We ran r²SCAN on cubic In1 Li1 [Pm3̄m] and found that its volume is 19.0 Å³/atom. When In1 Li1 (Fd-3m) is measured, the volume is 19.53 Å³/atom (diffraction).
When cubic Ni₃Si (trinickel silicide) [Pm3̄m] is calculated with GGA-PBE, the mean Fermi velocity is 1.670 10⁵ m/s.
We ran Stillinger-Weber (force field) on rhombohedral Cd3 Se1 Te3 Zn1 [R3m] (under 1 GPa) and found that its volume is 30.3 Å³/atom.
We ran DFT-LDA on tetragonal Al1 B1 N2 [P4̄m2] ((001) biaxial strain, ε∥ = -3.6%, ε⊥ = 0) and found that its mean distance to the nearest neighbour is 1.639 Å, its shortest distance from Al to its first shell of neighbours is 1.797 Å and its longest distance from Al to its first shell of neighbours is 1.797 Å.
We ran PET-MAD-S 1.6+D3(BJ) (machine-learned potential) on orthorhombic In1 N3 Sc1 Y1 [Pmmm] and found that its volume is 12.8 Å³/atom.
We ran SevenNet-0 (machine-learned potential) on Co2NiIn [I4/mmm] and found that its bulk modulus is 149 GPa.
We ran r²SCAN on rhombohedral Al1 N4 Sc2 Y1 [R3m] and found that its volume is 11.4 Å³/atom.
When cubic Ca1 O6 Sn2 Sr1 [Fm3̄m] is calculated with r²SCAN, the computed band gap is 2.35 eV.